Simulation summary

When VWCN (space group Pmm2, orthorhombic) is calculated with MS2 (remark: doubtful: it includes the strain energy of another functional's geometry), the formation energy is -0.6 eV per atom.
When Ag3Cu3Sn2 (space group Pm) (+3% uniaxial strain along [100]) is calculated with GGA-PBEsol (remark: doubtful: the k-mesh, or the interpolation on it, may be too coarse), the density of states within about 0.2 eV of the Fermi level is 0.276 states/eV per atom.
When BaSrSb4O12 (space group P2/m, monoclinic) (ε_biax = -2.25% in the (001) plane) is calculated with GGA-PBE, the electron effective mass is 0.42 electron masses.
When the beryllium zinc oxide BeZnO2 (space group I-42d, tetragonal) is calculated with GGA-PBE, the electron effective mass is 0.36 electron masses.
We ran GGA-PBE on the hafnium zirconium titanium oxide HfZrTi2O8 (space group I-4, tetragonal) (+2.4% (001) biaxial strain, out-of-plane dimension fixed) and found that its mean distance to the nearest neighbour is 1.933 Å, its shortest distance from O to its first shell of neighbours is 1.879 Å and its longest distance from O to its first shell of neighbours is 1.881 Å.
When ordered Mg0.25Zn0.75Te (space group Cm, monoclinic) is calculated with SCAN, the calculated band gap is 1.7 eV. In experiments on Mg0.25Zn0.75Te (alloy, F-43m), the band gap is 2.4 eV (UV-vis-NIR transmittance).
We ran LDA on In2GaNAs2 (space group Imm2) and found that its density of states within about 0.2 eV of the Fermi level is 0.111 states/eV per atom.
We ran HSE on NaTi2CSb (space group P4/mmm, tetragonal) and found that its calculated band gap is 0.0 eV.
We ran GGA-PBEsol on Hf2Zr2CN2 (space group R3m, rhombohedral) and found that its formation energy is -1.4 eV per atom.
We ran MACE-MPA-0 (machine-learned potential) on ordered AlSb0.5P0.5 (space group Ima2, orthorhombic) and found that its energy relative to the R3m order is -2.077 meV/atom.
When the lithium manganese cobalt oxide Li3Mn4CoO8 (space group C2/m, monoclinic) is calculated with PBE+U, the lattice constant a is 10.30 Å, the lattice constant b is 6.115 Å, the lattice constant c is 6.141 Å and the β of the conventional cell is 126.5 °.
When ordered W0.5Mo0.5O3 (space group P4/mmm, tetragonal) is calculated with GGA-PBE, the volume is 14 Å³ per atom.
When Sn (space group Fm-3m, cubic) is calculated with GGA-PBE, the density is 7.087 g/cm³, the mean distance to the nearest neighbour is 3.401 Å, the lattice constant a is 4.810 Å and the mean distance from the Sn site to its 12 nearest neighbours is 3.401 Å. Experiment gives Sn (body-centred tetragonal, I41/amd) a density of 7.28 g/cm³.
When γ-GaSe (space group R3m, rhombohedral) (ε_biax = +1.6% in the (0001) plane) is calculated with HSE06@PBE (remark: doubtful: the step to a band edge, which was taken from another method's bands, may not hold here), the calculated smallest direct gap is 0.861 eV. As measured, unstrained GaSe (R3m) has a band gap of 2.0 eV.
When AlGaNAs (space group Cm, monoclinic) (Cm chemical order, 56% hetero-pairs) is calculated with AM05 (remark: doubtful: it includes the strain energy of another functional's geometry), the energy relative to the Cm order with 67% unlike pairs is -26.72 meV/atom.
When the lithium bismuth titanium oxide LiBiTi2O6 (space group R3, rhombohedral) is calculated with r²SCAN, the calculated band gap is 3.0 eV.
When the tantalum vanadium oxide TaVO4 (space group P2_1/c, monoclinic) is calculated with GGA-PBEsol, the density of states within about 0.4 eV of the Fermi level is 0.367 states/eV per atom and the spin polarisation near the Fermi level is 89.77 %.
When the molybdenum hafnium carbide MoHf2C3 (space group P6_3mc, hexagonal) (uniaxial strain ε = +1.5% along [11-20]) is calculated with GGA-PBEsol, the calculated band gap is 0.0 eV.
When Mo5B2Si T2 phase (ε_biax = +1.2% in the (001) plane) is calculated with GGA-PBEsol, the volume is 13 Å³ per atom. When unstrained Mo5B2Si (I4/mcm) is measured, the volume is 12.47 Å³/atom (diffraction).
When ordered GaP0.2As0.8 (space group R3m, rhombohedral) (ε_biax = +0.5% in the (0001) plane) is calculated with PET-OMat-S (machine-learned potential), the volume is 23 Å³ per atom.
When the tin bismuth tantalum oxide Sn2BiTaO6 (space group I4/m, tetragonal) is calculated with LDA, the density is 8.497 g/cm³, the mean distance to the nearest neighbour is 2.113 Å, the lattice constant a is 5.777 Å, the lattice constant c is 8.470 Å and the mean distance from the Sn site to its 8 nearest neighbours is 2.710 Å.
We ran PET-MAD-S 1.6 (machine-learned potential) on Au4Pb2P3Sb (space group Cm, monoclinic) and found that its formation energy is -0.1 eV per atom.
When monoclinic CoSb2 (space group P21/c) (+0.5% uniaxial strain along [100]) is calculated with GGA-PBE, the volume is 20 Å³ per atom.
When the lutetium aluminum nitride Lu2AlN3 (space group P-3m1, trigonal) (under 3 GPa pressure) is calculated with GGA-PBE, the calculated band gap is 0.3 eV.